Calculated properties

Task: estimate the G0W0 with spin-orbit coupling result for Sb$_{2}$TeSe$_{2}$ (R3m).
Answer: computed energy gap 0.28 eV

Q: What does hybrid DFT (HSE06) give for CsSnTeSe2 (P-1)?
A: The computed energy gap is 1.19 eV.

Task: estimate the B3LYP result for Zn$_{15}$GeO$_{16}$ (Cm).
Answer: computed energy gap 2.45 eV

Q: What does hybrid DFT (HSE06) give for Sr$_{2}$SbCl (R$\bar{3}$m)?
A: The computed energy gap is 1.62 eV.

Q: What does hybrid DFT (HSE06) give for CuInSeS (I212121)?
A: The computed energy gap is 1.01 eV.
Measurements on CuInSeS (I-42d) find a band gap of 1.25 eV (powder, diffuse reflectance).

Q: What does HSEsol give for Mg$_{16}$Hf$_{7}$TcO$_{32}$ (C2/m)?
A: The computed energy gap is 3.60 eV.

Q: What does r²SCANh give for SrAu$_{2}$In$_{2}$ (Pnma)?
A: The computed energy gap is 0.00 eV.

Q: What does r²SCANh give for Ag$_{2}$CdSiS$_{4}$ (I$\bar{4}$2m)?
A: The computed energy gap is 2.06 eV.
When Ag2CdSiS4 (Pmn21) is measured, the band gap is 2.56 eV (powder, diffuse reflectance).

Q: What does r²SCAN0 give for Al$_{2}$Si$_{2}$O$_{7}$ (C2/c)?
A: The computed energy gap is 8.55 eV.

Q: What does hybrid DFT (HSE06) give for Al$_{8}$TiGe$_{7}$O$_{28}$ (P1)?
A: The computed energy gap is 5.70 eV.

Task: estimate the DFT (r2SCAN) result for ScHfNb$_{2}$C$_{4}$ (R$\bar{3}$m).
Answer: computed energy gap 0.00 eV

Q: What does DFT (r2SCAN) give for TlAg7(P2O7)4 (P1)?
A: The computed energy gap is 0.07 eV.

Task: estimate the DFT (r2SCAN) result for olivine-type Mg$_{2}$GeS$_{4}$.
Answer: computed energy gap 2.78 eV

Q: What does hybrid DFT (HSE06) give for RhAsSe (P2$_{1}$3)?
A: The computed energy gap is 1.51 eV.

Task: estimate the DFT (r2SCAN) result for UZr3N4 (P2/c).
Answer: computed energy gap 0.00 eV

Task: estimate the hybrid DFT (HSE06) result for garnet-type Ca$_{3}$Ga$_{2}$Ge$_{3}$O$_{12}$.
Answer: computed energy gap 5.12 eV

Q: What does hybrid DFT (HSE06) give for In$_{2}$GeS$_{4}$ (C2/m)?
A: The computed energy gap is 1.15 eV.

Q: What does HSE06+D3 give for As$_{2}$Te$_{3}$ (P2$_{1}$/m)?
A: The computed energy gap is 0.33 eV.
Measurements on As2Te3 (amorphous) find an optical gap of 0.83 eV (298 K, from (αħω)^1/2 extrapolation).

Q: What does hybrid DFT (HSE06) give for CaGd$_{2}$Te$_{4}$ (P2/m)?
A: The computed energy gap is 1.29 eV.

Q: What does hybrid DFT (HSE06) give for Cd2Sn2Sb3P (C2)?
A: The computed energy gap is 0.30 eV.

Q: What does evGW0 give for Pb$_{2}$SeS (R$\bar{3}$m)?
A: The computed energy gap is 0.87 eV.
In experiments on PbS0.5Se0.5 (alloy, Fm-3m), the band gap is 0.33 eV (300 K).

Task: estimate the r²SCAN+rVV10 result for Mg$_{3}$N$_{2}$ (Pmma).
Answer: computed energy gap 1.74 eV
As measured, Mg3N2 (Ia-3) has a band gap of 2.8 eV.

Q: What does HSE06+D3 give for In$_{7}$Sb$_{25}$S$_{48}$ (Cm) (without spin polarization)?
A: The computed energy gap is 1.76 eV.

Q: What does DD-r²SCANH with spin-orbit coupling give for NaYO2 (R-3m)?
A: The computed energy gap is 7.60 eV.